- Ba2CuS3 (P-6, #174), P = 6 GPa: DFT-PBE calculated band gap 0.00 eV
- monoclinic CoSb2 (P21/c), +2.4% uniaxial strain along [100]: DFT (LDA) calculated band gap 0.00 eV [experimental value: unstrained CoSb2 (P21/c): band gap = 0.17 eV (thermal gap)]
- Fe2Ni4GeSi (P4/mmm, #123), (001) plane strained biaxially by +1%: DFT (LDA) calculated band gap 0.00 eV
- Ba2TiSnO6 (P4/mmm, #123), (001) plane strained biaxially by +3%: PBEsol0 calculated band gap 3.89 eV
- A15 Mo3Ge (Pm-3n, #223): DFT-PBE calculated band gap 0.00 eV [experimental value: band gap = 0 eV (a metal, no gap)]
- Cd2HgSeTe2 (I-4m2, #119): DFT-HSE06 calculated band gap 0.81 eV
- Si4Ge3C (P-43m), +3% uniaxial strain along [111], other dimensions held: GFN1-xTB (tight binding) calculated band gap 0.00 eV
- SnWO5 (I4mm, #107): HSE06@PBE calculated band gap 3.85 eV
- NaCl-type ZnSe: revPBE calculated band gap 0.00 eV [experimental value: ZnSe (phase not stated): band gap = 2.7 eV (300 K, direct; zincblende and wurtzite not distinguished)]
- orthorhombic SnSe (Pnma, #62), +3.6% shear, axes [001] and [100]: GW (G₀W₀@PBE) (remark: doubtful) calculated band gap 0.88 eV [experimental value: unstrained SnSe (orthorhombic, Pnma): band gap = 0.9 eV]
- Hf3S2Te3Se, isolated sheet: DFT-HSE06 (remark: doubtful: the step to a band edge, which was taken from another method's bands, may not hold here) calculated band gap 0.54 eV
- LiCaN (Pnma, #62): GW (G₀W₀@PBE) calculated band gap 2.10 eV
- cubic BaTiO3 (Pm-3m, #221), (111) plane strained biaxially by +2.4%: GW (G₀W₀@PBEsol) calculated band gap 2.82 eV [experimental value: unstrained BaTiO3 (Pm-3m): band gap = 3.41 eV (thermal gap from high-temperature equilibrium conductivity (above 600 C), conductivity minimum vs PO2)]
- PtLiSb3 (I4mm, #107): r2SCAN+SOC calculated band gap 0.00 eV
- Zn2SO (Cm, #8), +4.5% shear, axes [001] and [100]: HSE06@PBE calculated band gap 2.64 eV [experimental value: ZnO0.5S0.5 (alloy): band gap = 2.6 eV (films by pulsed laser deposition and ALD)]
- BaCaHf2O6 (I-42m): r2SCANh calculated band gap 5.60 eV
- Hf3TiO8 (I-42m): DFT-HSE06 calculated band gap 5.11 eV
- AgP2BiSe6, isolated sheet, strained -3% along both in-plane axes: HSE06@PBE calculated band gap 2.43 eV
- Cs2LiGaH4F2 (C2/m, #12), -1% uniaxial deformation along [001]: HSE06@PBE calculated band gap 3.56 eV
- GeSiO4 (Cmmm, #65): DFT-PBEsol calculated band gap 2.90 eV
- Ba3In2O5F2 (I4/mmm, #139): DFT-PBEsol calculated band gap 1.83 eV
- Al4TeSeS2 (P3m1, #156), (0001) plane strained biaxially by +1.5%: GW (G₀W₀@PBE) calculated band gap 1.62 eV
- hexagonal CdTe, starting from the wurtzite structure: B3LYP calculated band gap 1.66 eV [experimental value: CdTe (P63mc): band gap = 1.47 eV (film, UV-Vis absorption)]
- InSn2N (P63/mmc, #194): DFT-PBE calculated band gap 0.00 eV
- MgHgSe2 (P3m1, #156): HSE06@PBE calculated band gap 0.98 eV
- CrNi3 (R-3m), -2.4% biaxial strain in the (0001) plane: DFT-PBE calculated band gap 0.00 eV
- Y2AlN3 (P-3m1, #164), P = 8 GPa: DFT-PBE calculated band gap 0.39 eV
- W3MoS2Se6 (Pm), +1.5% uniaxial strain along [010]: PBE+D3(BJ) calculated band gap 0.81 eV
- CaTiO3 (Pm-3m, #221), same cell size and shape as SrTiO3: DFT-HSE06 calculated band gap 3.16 eV [experimental value: unstrained CaTiO3 (Pnma): band gap = 3.62 eV]
- WMoS2Se2 (P-6m2, #187), (0001) plane strained biaxially by -3%: GFN1-xTB (tight binding) calculated band gap 1.27 eV [experimental value: WMoS2Se2 (alloy, P63/mmc): optical gap = 1.74 eV (nanostructure, UV-Vis absorbance)]
- MoS2, sheet, +1.6% biaxial strain in its plane: HSE06@PBE calculated band gap 2.07 eV
- Mo2SSe2Te (P3m1, #156), +6.75% shear, axes [11-20] and [0001]: PBE+D3(BJ) calculated band gap 0.41 eV